First-principles data

Within PBEsol, intermetallic ZrAg2In (P4mm) is found to have a volume of 19.0 Å³/atom.
Within r2SCAN, SrZnOS (P6_3mc) (at the lattice parameters of BaZnOS) (remark: doubtful: two programs disagree under PBEsol) is found to have an average nearest-neighbor distance at the 3-coordinate Sr site of 2.461 Å.
Within PET-OMAD-S (machine-learned potential), Ruddlesden-Popper Sr2TiO4 (I4/mmm) (+1.5% biaxial strain in the (110) plane) is found to have a min. optical phonon freq. at Γ (imag. as negative) of 96.79 cm-1, a Tr(κ_L)/3 at 300 K of 4.219 W/m-K, a κ_lat ⊥ c at 300 K of 4.947 W/m-K, a lattice contribution to the c-axis thermal conductivity at 300 K of 2.763 W/m-K and an isotropic average of the lattice thermal conductivity tensor at 300 K in the absence of isotopic disorder of 4.229 W/m-K. Measurements on Sr2TiO4 (I4/mmm) find a thermal conductivity of 2.9 W/(m K) (film, 200 nm, along c, 295 K, time-domain thermoreflectance).
BeAg2SnO4 (I-4) (on the lattice of BeAg2GeO4) was studied in PBEsol, where its theoretical energy gap equals 0.00 eV.